At the MACE-MPA-0 (machine-learned potential) level, Ir₂NiCoAl₄ [Cmmm, No. 65] shows a softest optical mode frequency at q = 0 (negative if unstable) of 101.6 cm⁻¹.
According to rev-vdW-DF2, Ta₂W₄Mo [R3̄m, No. 166] (+1.6% uniaxial strain along [0001]) has a volume per atom of 16.5 A^3/atom.
According to HSE06, LiSr₂BiO [P4/mmm, No. 123] has a ΔEf of -1.63 eV atom⁻¹.
At the r²SCAN level, monoclinic zirconium dioxide [P2₁/c, No. 14] shows a calculated density of 5.778 g cm⁻³, an average nearest-neighbor distance of 2.088 angstrom, a unit-cell parameter a of 5.154 angstrom, a b of 5.226 angstrom, a cell length c of 5.331 angstrom and a β angle of the conventional unit cell of 99.41 degrees. Experiment gives it a density of 5.82 g/cm³ (baddeleyite, mineral) and a = 5.147, b = 5.204, c = 5.313 Å (X-ray powder diffraction, on the paper's own axes).
At the PBEsol level, half-Heusler ScPdSb [F-43m] (remark: without LO-TO splitting) shows a highest phonon wavenumber at q = 0 (without LO–TO splitting) of 218 cm⁻¹.
At the r²SCAN level, ZnPbGeO₄ [Pmc2₁, No. 26] shows a calculated density of 7.430 g cm⁻³, an average nearest-neighbor distance of 2.024 angstrom, a unit-cell parameter a of 3.421 angstrom, a b of 9.158 angstrom, a cell length c of 5.838 angstrom and a Zn-site bond length averaged over the 7 nearest neighbours of 2.543 angstrom.
According to HSE06, Zr₂MoAu [P4/mmm, No. 123] has a calculated bandgap of 0.00 eV.
At the rVV10 level, HfSnSe₄ [P3̄m1, No. 164] (2 + 2 superlattice) shows a lattice thermal conductivity (κxx + κyy + κzz)/3 at 300 K of 4.041 W/m-K, a phonon thermal conductivity κph in the plane normal to c at 300 K of 5.697 W/m-K and an average lattice thermal conductivity of the isotopically pure crystal at 300 K of 4.089 W/m-K.